Measurements on unstrained RuB2 (orthorhombic layered, puckered boron honeycomb, Pmmn) find a band gap of 0 eV (metallic, no gap).
Task: estimate the HISS result for orthorhombic RuB2 (applied [001]–[100] shear of +1.5%).
Answer: computed band gap 0.00 eV

Q: What does GGA-PBEsol give for TiTaMo2 (space group Pmmm)?
A: The Poisson's ratio (Hill average) is 0.372, the longitudinal speed of sound in a polycrystal is 5.177 km/s, the transverse speed of sound in a polycrystal is 2.339 km/s and the elastic Debye temperature is 312.4 K.

Q: What does HISS give for MgYZn4 (space group P6/mmm, No. 191)?
A: The computed band gap is 0.00 eV.

Q: What does PBEsol+DMFT give for WFe2ScN (space group P4/mmm)?
A: The largest lasting moment of a d shell in the paramagnet is 1.395 μB, the largest instantaneous moment of a d shell is 2.162 μB and the mass enhancement of the quasiparticles is 2.733.

Q: What does WC give for Mg3Zn3S2Se2Te2 (space group C2, No. 5)?
A: The formation energy is -0.85 eV per atom.

Task: estimate the WC result for BaCO3 (space group R3m) (-0.5% biaxial strain in the (0001) plane).
Answer: energy relative to the unstrained cell 0.234 meV/atom and mean in-plane stress, positive in tension -0.517 GPa

Task: estimate the HSE result for InBP2 (space group R3m) (-1.2% uniaxial strain along [1-100]).
Answer: computed band gap 0.45 eV

Task: estimate the r²SCAN result for PbGeP2 (space group I-42d, No. 122) (in the unit cell of CdGeP2) (remark: without LO-TO splitting).
Answer: highest zone-center phonon frequency 442 cm⁻¹

Q: What does r²SCAN give for CdSnAsSb (space group Cc, No. 9) (remark: without LO-TO splitting)?
A: The highest zone-center phonon frequency is 217 cm⁻¹.

Task: estimate the r²SCAN result for FeMoAl (space group P-3m1, No. 164) (remark: not the ground state).
Answer: density of states within about 0.4 eV of the Fermi level 0.562 states/eV per atom, spin polarisation near the Fermi level 7.77 %, highest zone-centre vibration of the computed cell 382.8 cm⁻¹, largest spin moment on one atom 2.283 μB and energy of mixing from Fe2Al and Mo2Al in the P-3m1 structure 140.8 meV/atom

Task: estimate the PET-OMat-S (machine-learned potential) result for WMoNiAl (space group F-43m).
Answer: lowest optical phonon at the zone centre (negative if imaginary) 145.7 cm⁻¹

Q: What does GGA-PBEsol give for TaV3 (space group Fm-3m, No. 225)?
A: The lowest optical phonon at the zone centre (negative if imaginary) is 177.3 cm⁻¹, the electron-phonon coupling constant λ is 1.467 and the electrons' mean free path at 300 K is 1.567 nm.

Task: estimate the LDA result for MgLaAgGe2 (space group F222, No. 22).
Answer: volume 20.3 Å³ per atom

Q: What does HSE give for ordered Sr0.5Ba0.5O2 (space group C2, No. 5) (in the unit cell of SrCaO4)?
A: The computed band gap is 4.30 eV.

Q: What does r2SCAN+D4 give for BeCd3S4 (space group P-43m, No. 215)?
A: The volume is 21.9 Å³ per atom.

Q: What does r²SCAN give for Nb2RuNi (space group P4/mmm, No. 123) (in the unit cell of W2RuNi)?
A: The mean distance to the nearest neighbour is 2.695 Å and the mean distance from the Nb site to its 12 nearest neighbours is 2.698 Å.